First-principles data

r2SCAN+D4+SOC predicts that Cs2NaNF6 in Fm-3m (at 3 GPa) (remark: doubtful) has a direction-averaged hole mass mh (harmonic mean) of 6.928 mₑ. HSE06 gives Bi2 Lu3 P1 in P-3m1 ((0001) biaxial strain, ε = -1.5%) a calculated energy band gap of 0.00 eV. r2SCAN+D3(BJ) predicts that Bi1 Li1 O6 Sc2 in R3 (12% unlike-species pairs, R3 ordering) has a relative energy taking the R3 atomic ordering with 100% unlike-species pairs as zero of 66.07 meV/atom. r²SCAN predicts that bcc molybdenum ((111) biaxial strain, ε = -1.5%) has a mean atomic volume of 15.5 Å^3/atom. In the lab, unstrained Mo (Im-3m) shows a volume of 15.58 Å³/atom (diffraction). r2SCAN+D3(BJ) gives C₂H₂N₆O₄ in P2₁/c (remark: doubtful) a direction-averaged hole mass mh (harmonic mean) of 6.024 mₑ. HSE06+BSE predicts that C₃H₅N₉ in P-1 ((001) biaxial strain, ε = +2%) has an exciton binding energy (lowest direct state) of 1.705 eV, an optical gap (lowest bright exciton) of 3.603 eV and an index of refraction at 589 nm (excitons included) of 1.764. r2SCAN+D3(BJ) predicts that Sc1 Se3 Si1 in P-31m has a mean atomic volume of 24.3 Å^3/atom. HISS gives BaCaIrZn6 in P3m1 a mean atomic volume of 20.4 Å^3/atom.